Computed values

## intermetallic Rh$_3$PtCu$_4$ [P2/m]
MACE-MPA-0 (machine-learned potential) results
frequency of the lowest Γ-point optical mode (negative values denote imaginary frequencies): 80.29 cm-1

## InGa5B2As8 [R3m]
PET-OMat-S (machine-learned potential) results
frequency of the lowest Γ-point optical mode (negative values denote imaginary frequencies): 29.26 cm-1

## intermetallic MnCo$_2$Pd [P3m1]
PET-OMat-S (machine-learned potential) results
frequency of the lowest Γ-point optical mode (negative values denote imaginary frequencies): 73.77 cm-1

## plutonium iron boride (PuFe$_3$B$_2$) [P6/mmm]
MACE-MPA-0 (machine-learned potential) results
frequency of the lowest Γ-point optical mode (negative values denote imaginary frequencies): 83.03 cm-1

## C$_{23}$H$_{25}$NO$_4$ [P-1], at p = 2 GPa
PET-MAD-S 1.6+D3(BJ) (machine-learned potential) results
frequency of the lowest Γ-point optical mode (negative values denote imaginary frequencies): 50.17 cm-1

## cobalt germanide (CoGe$_4$) [P3$_1$21]
SevenNet-0 (machine-learned potential) results
frequency of the lowest Γ-point optical mode (negative values denote imaginary frequencies): 51.32 cm-1

## C$_8$H$_6$I$_4$ [P-1]
r²SCAN+D4 results
frequency of the lowest Γ-point optical mode (negative values denote imaginary frequencies): 25.29 cm-1
average high-frequency dielectric constant: 3.826
directionally averaged long-wavelength refractive index: 1.956

## Mg6S5Se [C222]
PET-OMat-S (machine-learned potential) results
frequency of the lowest Γ-point optical mode (negative values denote imaginary frequencies): 88.97 cm-1

## 4H-silicon carbide, initially P63mc
PBEsol results
frequency of the lowest Γ-point optical mode (negative values denote imaginary frequencies): 188.4 cm-1
average high-frequency dielectric constant: 7.196
directionally averaged long-wavelength refractive index: 2.683
optical anisotropy Δn (n$_e$ − n$_o$): 0.058
measured: electronic permittivity = 6.78 (4-layer polytype, along c, fit to measured refractive indices), refractive index = 2.6 (4H); SiC (4-layer polytype, P63mc): size of the birefringence = 0.0543 (doped, at 584 nm, interference fringes in a prism)

## PbSrPI [Pmm2]
rVV10 results
frequency of the lowest Γ-point optical mode (negative values denote imaginary frequencies): -30.12 cm-1

## intermetallic HfCuGa [Pnma]
SevenNet-0 (machine-learned potential) results
frequency of the lowest Γ-point optical mode (negative values denote imaginary frequencies): 46.21 cm-1

## AuSrTeF [P4/nmm]
r²SCAN results
frequency of the lowest Γ-point optical mode (negative values denote imaginary frequencies): -41.48 cm-1

## intermetallic FeRu$_2$Co$_2$Pt$_4$ [Cm]
PET-OMat-S (machine-learned potential) results
frequency of the lowest Γ-point optical mode (negative values denote imaginary frequencies): 82.49 cm-1

## potassium palladium sulfide (K$_2$PdS$_2$) [Cmc2$_1$]
PET-OMat-S (machine-learned potential) results
frequency of the lowest Γ-point optical mode (negative values denote imaginary frequencies): 21.61 cm-1

## VAg$_2$LiS$_3$Se [Cm]
PET-OMAD-S (machine-learned potential) results
frequency of the lowest Γ-point optical mode (negative values denote imaginary frequencies): 49.49 cm-1

## mercury magnesium oxide (Hg$_2$MgO$_3$) [Cmc2$_1$]
SevenNet-l3i5 (machine-learned potential) results
frequency of the lowest Γ-point optical mode (negative values denote imaginary frequencies): 39.37 cm-1

## Y6CSb2S3 [C2/m]
MACE-MPA-0 (machine-learned potential) results
frequency of the lowest Γ-point optical mode (negative values denote imaginary frequencies): 47.08 cm-1

## intermetallic RuFe$_3$Zn$_4$ [P4/mmm]
PBEsol results
frequency of the lowest Γ-point optical mode (negative values denote imaginary frequencies): 96.99 cm-1

## intermetallic LaPtAl [C2/m]
MACE-MPA-0 (machine-learned potential) results
frequency of the lowest Γ-point optical mode (negative values denote imaginary frequencies): 69.51 cm-1

## thallium monosulfide [I4/mcm], in the TlSe lattice
PBEsol results
frequency of the lowest Γ-point optical mode (negative values denote imaginary frequencies): -26.09 cm-1

## hcp magnesium [P6$_3$/mmc], under biaxial strain of +1% in the (0001) plane
EAM (force field) results
frequency of the lowest Γ-point optical mode (negative values denote imaginary frequencies): 144.5 cm-1

## tin palladium telluride (SnPd$_3$Te$_6$) [R3m]
MACE-MPA-0 (machine-learned potential) results
frequency of the lowest Γ-point optical mode (negative values denote imaginary frequencies): 19.77 cm-1

## ZnScPdNi [F-43m]
PBEsol results
frequency of the lowest Γ-point optical mode (negative values denote imaginary frequencies): 125.4 cm-1

## intermetallic TaNiGa [P-62m]
SevenNet-l3i5 (machine-learned potential) results
remark: doubtful: it relaxed to a cell whose proportions differ from the given one's by over 8%
frequency of the lowest Γ-point optical mode (negative values denote imaginary frequencies): 73.27 cm-1